Simulation summary

[EAM (force field)] WMo3 [P2/m], +1.5% biaxial strain in the (001) plane: cell volume per atom = 16 Å³/atom
[PET-OMat-S (machine-learned potential)] Pt4Ni4Ge3Si5 [Pm], +2.4% uniaxial strain along [010]: cell volume per atom = 14 Å³/atom
[GGA-PBE] hexagonal Ag-Au-Pd compound AgAu₄Pd [No. 187], at 12 GPa: cell volume per atom = 16 Å³/atom
[r2SCAN+D3(BJ)] monoclinic Sn₂Hf₂S₅Se₃ [No. 6]: cell volume per atom = 24 Å³/atom
[GGA-PBEsol] D022 titanium trialuminide: cell volume per atom = 16 Å³/atom
[GGA-PBE] 3R-copper indium oxide: cell volume per atom = 14 Å³/atom [experiment: volume = 13.60 Å³/atom (diffraction)]
[PET-OMAD-S (machine-learned potential)] tetragonal Pt-Cu compound PtCu [No. 99], -3% [100] uniaxial strain: cell volume per atom = 13 Å³/atom
[GGA-PBEsol] rhombohedral scandium indium aluminum nitride Sc₂InAl₂N₅ [No. 166]: cell volume per atom = 10 Å³/atom
[PET-OMAD-S (machine-learned potential)] HfTi3Si3Ge [Pm], -0.8% biaxial strain in the (010) plane: cell volume per atom = 15 Å³/atom
[PW91] Nb2O5 [I4/mmm]: cell volume per atom = 19 Å³/atom [experiment: Nb2O5 (C2/c): volume = 11.91 Å³/atom (diffraction)]
[r2SCAN+rVV10] orthorhombic Ti₂ZrSi₂Ge [No. 65], at 10 GPa: cell volume per atom = 15 Å³/atom
[PET-MAD-S 1.6 (machine-learned potential)] monoclinic platinum zinc cobalt oxide Pt₂ZnCoO₄ [No. 10], (100) biaxial strain, ε = -1%: cell volume per atom = 11 Å³/atom
[MEAM (force field)] monoclinic Mn-Fe-Ni compound MnFe₂Ni₃ [No. 10], (001) biaxial strain, ε = +1%: cell volume per atom = 12 Å³/atom
[PET-OMat-S (machine-learned potential)] tetragonal hafnium zirconate [No. 115]: cell volume per atom = 11 Å³/atom
[PET-OMat-S+D3(BJ) (machine-learned potential)] trigonal scandium(III) fluoride [No. 164], at 12 GPa: cell volume per atom = 11 Å³/atom [experiment: ScF3 (Pm-3m) at ambient pressure: volume = 16.15 Å³/atom (300 K, diffraction)]
[PET-OMat-S (machine-learned potential)] hexagonal tin carbide SnC₆ [No. 191] (remark: doubtful: it relaxed to a cell whose proportions differ from the given one's by over 8%): cell volume per atom = 18 Å³/atom
[CHGNet 0.3.0 (machine-learned potential)] rhombohedral cobalt nickel silicide CoNi₃Si₈ [No. 166], -1% [100] uniaxial strain: cell volume per atom = 13 Å³/atom
[CHGNet 0.3.0 (machine-learned potential)] rhombohedral zirconium tantalum carbide ZrTaC₂ [No. 166]: cell volume per atom = 12 Å³/atom
[DFT-LDA] tetragonal gallium aluminum phosphide GaAlP₂ [No. 115]: cell volume per atom = 20 Å³/atom
[GGA-PBE] β-trigermanium tetranitride [No. 176], P63/m before relaxation: cell volume per atom = 13 Å³/atom
[GGA-PBE] tetragonal barium tin titanium oxide Ba₃SnTi₂O₉ [No. 123], (100) biaxial strain, ε = +0.5%: cell volume per atom = 14 Å³/atom
[r²SCAN] triclinic SnSiGe₂O₈ [No. 2], (001) biaxial strain, ε = +1%: cell volume per atom = 10 Å³/atom
[r²SCAN] cubic perovskite caesium cadmium fluoride, (111) biaxial strain, ε = +1%: cell volume per atom = 18 Å³/atom
[r²SCAN] BaPt2 [Fd-3m]: cell volume per atom = 22 Å³/atom
[PBEsol+D3(BJ)] cubic diamond (carbon): cell volume per atom = 6 Å³/atom [experiment: volume = 5.67 Å³/atom (diffraction)]
[PET-MAD-S 1.6 (machine-learned potential)] hexagonal Tl₃ClBr₂ [No. 187], (0001) biaxial strain, ε = +1.2%: cell volume per atom = 36 Å³/atom
[GGA-PBEsol] rhombohedral Ag₃AsSe₃ [No. 161], at 6 GPa: cell volume per atom = 19 Å³/atom [experiment: Ag3AsSe3 (R3c) at ambient pressure: volume = 23.06 Å³/atom (diffraction)]
[EAM (force field)] CoAg2Cu [R3m], -3% uniaxial strain along [0001]: cell volume per atom = 14 Å³/atom
[GGA-PBEsol] monoclinic Sn₂Ge₃Si₃ [No. 8], +1.2% [100] uniaxial strain: cell volume per atom = 25 Å³/atom
[GGA-PBEsol] trigonal barium magnesium niobium oxide [No. 164], at 7.5 GPa: cell volume per atom = 13 Å³/atom [experiment: Ba3MgNb2O9 (P-3m1) at ambient pressure: volume = 13.65 Å³/atom (diffraction)]
[GGA-PBEsol] cubic Ta-Ru-Ag compound TaRu₂Ag [No. 225], at 10 GPa: cell volume per atom = 15 Å³/atom
[GGA-PBE] trigonal gallium aluminum nitride GaAlN₂ [No. 156], (0001) biaxial strain, ε = -1.5%: cell volume per atom = 11 Å³/atom